InBNSb (R3m)
functional: PBEsol
density: 6.353 g/cm^3
mean NN distance: 1.885 Å
cell length a: 3.617 Å
unit-cell parameter c: 18.09 Å
average distance from the B site to the atoms in its nearest-neighbour shell: 1.516 Å

Mg$_{4}$Te$_{3}$Se (Cm)
functional: PBEsol
density: 3.691 g/cm^3
mean NN distance: 2.684 Å
cell length a: 16.44 Å
b: 4.484 Å
unit-cell parameter c: 7.736 Å
β angle of the conventional unit cell: 118.1 deg

GaInN2 (P-4m2)
functional: PBEsol
density: 6.627 g/cm^3
mean NN distance: 2.014 Å
cell length a: 3.337 Å
unit-cell parameter c: 4.785 Å
average distance from the In site to its 4 nearest neighbors: 2.140 Å

zinc-blende gallium(III) nitride
functional: PBEsol
density: 6.106 g/cm^3
mean NN distance: 1.948 Å
cell length a: 4.499 Å
average distance from the Ga site to its 4 nearest neighbors: 1.948 Å
observed: density = 6.095 g/cm³ (zincblende), a = 4.53 Å (zincblende)

CdMgTe$_{2}$ (P3m1)
functional: PBEsol
density: 4.803 g/cm^3
mean NN distance: 2.796 Å
cell length a: 4.578 Å
unit-cell parameter c: 7.467 Å
average distance from the Mg site to its 4 nearest neighbors: 2.789 Å

fcc zirconium
functional: PBEsol
density: 6.803 g/cm^3
mean NN distance: 3.158 Å
cell length a: 4.466 Å
average distance from the Zr site to its 12 nearest neighbors: 3.158 Å
observed: Zr (hcp, P63/mmc): density = 6.49 g/cm³ (298 K)

Zn$_{2}$SeTe (R3m)
functional: PBEsol
density: 5.568 g/cm^3
mean NN distance: 2.490 Å
cell length a: 4.145 Å
unit-cell parameter c: 20.29 Å
average distance from the Zn site to its 4 nearest neighbors: 2.539 Å

NaSbN2 (R-3m)
functional: r2SCAN
density: 5.762 g/cm^3
mean NN distance: 2.242 Å
cell length a: 3.171 Å
unit-cell parameter c: 17.16 Å
average distance from the Sb site to its 6 nearest neighbors: 2.149 Å

fluorite-type PtGa2 (Fm-3m), -3% biaxial strain in the (110) plane
functional: PBEsol
density: 10.98 g/cm^3
mean NN distance: 2.525 Å
minimum distance from Ga to its nearest neighbors: 2.525 Å
largest Ga–ligand distance in the first coordination shell: 2.566 Å
out-of-plane strain normal to (110): 3.700 %

Pt$_{2}$Al$_{3}$ (P$\bar{3}$m1)
functional: PBEsol
density: 9.860 g/cm^3
mean NN distance: 2.512 Å
cell length a: 4.206 Å
unit-cell parameter c: 5.178 Å
average distance from the Al site to the atoms in its nearest-neighbour shell: 2.748 Å
observed: a = 4.209 Å (hexagonal); Pt2Al3 (phase not stated): density = 9.862 g/cm³ (phase stable below 1794 K, X-ray)

rock-salt ScAs (Fm-3m), -1% biaxial strain in the (001) plane
functional: PBEsol
density: 5.114 g/cm^3
mean NN distance: 2.678 Å
minimum distance from As to its nearest neighbors: 2.678 Å
largest As–ligand distance in the first coordination shell: 2.713 Å
out-of-plane strain normal to (001): 0.300 %

TiN (titanium mononitride)
functional: PBEsol
density: 5.531 g/cm^3
mean NN distance: 2.102 Å
cell length a: 4.204 Å
average distance from the Ti site to its 6 nearest neighbors: 2.102 Å
observed: density = 5.4 g/cm³ (cubic, 293 K), a = 4.246 Å (fcc)

LiMg (P$\bar{6}$m2)
functional: PBEsol
density: 1.238 g/cm^3
mean NN distance: 3.093 Å
cell length a: 3.096 Å
unit-cell parameter c: 5.047 Å
average distance from the Mg site to its 12 nearest neighbors: 3.094 Å

CsCl-type AuLu
functional: PBEsol
density: 14.66 g/cm^3
mean NN distance: 3.013 Å
cell length a: 3.479 Å
average distance from the Lu site to its 8 nearest neighbors: 3.013 Å
observed: a = 3.495 Å (diffraction)

PbGeO$_{4}$ (I4$_{1}$md)
functional: PBEsol
density: 8.073 g/cm^3
mean NN distance: 1.923 Å
cell length a: 6.704 Å
unit-cell parameter c: 6.293 Å
mean bond length at the Pb site for 6-fold coordination: 2.144 Å
mean bond length at the Ge site for 6-fold coordination: 1.948 Å

Ba$_{3}$PbF$_{8}$ (Pm$\bar{3}$m)
functional: PBEsol
density: 5.725 g/cm^3
mean NN distance: 2.599 Å
cell length a: 6.070 Å
mean bond length at the Pb site for 8-fold coordination: 2.584 Å
mean bond length at the Ba site for 8-fold coordination: 2.644 Å